According to PBE, InP (indium(III) phosphide) (P-6m2) has a calculated density of 5.513 g/cm3, a mean distance to the closest neighbouring atom of 2.805 angstrom, an a of 3.846 angstrom, a unit-cell edge length c of 3.428 angstrom and a minimum nearest-neighbour distance for In of 2.805 angstrom. Measurements on InP (F-43m) find a density of 4.81 g/cm³.

According to r2SCAN+rVV10, ReMo₃Se₈ (Imm2) has a calculated density of 7.402 g/cm3, a mean distance to the closest neighbouring atom of 2.519 angstrom, an a of 3.291 angstrom, a lattice parameter b of 26.25 angstrom, a unit-cell edge length c of 5.745 angstrom and an avg. NN distance at the Re site (6 neighbors) of 2.517 angstrom.

At the PBEsol level, Zr5SnN6 (C2/m) shows a calculated density of 7.437 g/cm3, a mean distance to the closest neighbouring atom of 2.292 angstrom, an a of 5.636 angstrom, a lattice parameter b of 9.759 angstrom, a unit-cell edge length c of 5.669 angstrom and an angle β between the conventional lattice vectors a and c of 109.3 degrees.

At the PBE level, half-Heusler MgPtSb (F-43m) shows a calculated density of 8.847 g/cm3, a mean distance to the closest neighbouring atom of 2.750 angstrom, an a of 6.351 angstrom and an avg. NN distance at the Mg site (4 neighbors) of 2.750 angstrom. Measurements on it find a = 6.263 Å (filled zincblende type).

According to PBEsol, rhombohedral Sb (R-3m) has a calculated density of 6.779 g/cm3, a mean distance to the closest neighbouring atom of 2.925 angstrom, an a of 4.321 angstrom, a unit-cell edge length c of 11.06 angstrom and an avg. NN distance at the Sb site (6 neighbors) of 3.113 angstrom. Experiment gives Sb (R-3m) a density of 6.62 g/cm³ (A7) and a = 4.308 Å (A7, 298 K, hexagonal axes).

According to PBEsol, Ce₂SbO₂ (I4/mmm) has a calculated density of 7.395 g/cm3, a mean distance to the closest neighbouring atom of 2.526 angstrom, an a of 3.936 angstrom, a unit-cell edge length c of 12.58 angstrom and an avg. NN distance at the Sb site (22 neighbors) of 3.693 angstrom. When it is measured, a = 4.012, c = 13.697 Å (diffraction).

At the PBE level, PbSiCSn (P3m1) shows a calculated density of 6.696 g/cm3, a mean distance to the closest neighbouring atom of 2.254 angstrom, an a of 3.485 angstrom, a unit-cell edge length c of 8.631 angstrom and an avg. NN distance at the Pb site (4 neighbors) of 3.328 angstrom.

According to PBEsol, CaW₆O₁₈ (P6/mmm) has a calculated density of 6.603 g/cm3, a mean distance to the closest neighbouring atom of 1.934 angstrom, an a of 7.384 angstrom, a unit-cell edge length c of 7.621 angstrom and an avg. NN distance at the Ca site (6 neighbors) of 2.621 angstrom.

At the PBE level, LaTiAl2O6 (P4/mmm) shows a calculated density of 5.423 g/cm3, a mean distance to the closest neighbouring atom of 1.991 angstrom, an a of 3.739 angstrom, a unit-cell edge length c of 7.373 angstrom and an avg. NN distance at the Ti site (12 neighbors) of 2.587 angstrom.

At the PBE level, Ta₂Ir₃Pt₃B₂ (P4mm) shows a calculated density of 17.07 g/cm3, a mean distance to the closest neighbouring atom of 2.221 angstrom, an a of 3.890 angstrom, a unit-cell edge length c of 9.935 angstrom and a mean first-shell distance at the Ta site of 2.975 angstrom.

At the rev-vdW-DF2 level, Ni₄SeTe₃ (P4mm) shows a calculated density of 7.388 g/cm3, a mean distance to the closest neighbouring atom of 2.465 angstrom, an a of 3.675 angstrom, a unit-cell edge length c of 11.59 angstrom and an avg. NN distance at the Ni site (8 neighbors) of 2.543 angstrom.

At the PBEsol level, Ga₅Al₂NAs₆ (Cm) shows a calculated density of 4.909 g/cm3, a mean distance to the closest neighbouring atom of 2.330 angstrom and an avg. NN distance at the N site (4 neighbors) of 2.205 angstrom.

At the PBE level, Lu₂Ru₃Si₅ (Ibam) shows a calculated density of 8.228 g/cm3, a mean distance to the closest neighbouring atom of 2.500 angstrom, an a of 9.540 angstrom, a lattice parameter b of 12.13 angstrom, a unit-cell edge length c of 5.536 angstrom and a mean first-shell distance at the Ru site of 2.462 angstrom.

According to PBEsol, Li₂Sr (Fd-3m) has a calculated density of 1.796 g/cm3, a mean distance to the closest neighbouring atom of 3.398 angstrom, an a of 9.088 angstrom and an avg. NN distance at the Sr site (16 neighbors) of 3.810 angstrom.

At the PBE+D3(BJ) level, NaGaOSe (Pmm2) (at 2 GPa) shows a calculated density of 4.084 g/cm3, a mean distance to the closest neighbouring atom of 2.168 angstrom and an avg. NN distance at the Na site (8 neighbors) of 2.946 angstrom.

At the PBE level, Zn₄SSe₂Te (Ama2) shows a calculated density of 4.988 g/cm3, a mean distance to the closest neighbouring atom of 2.456 angstrom, an a of 8.178 angstrom, a lattice parameter b of 8.176 angstrom and a unit-cell edge length c of 11.53 angstrom.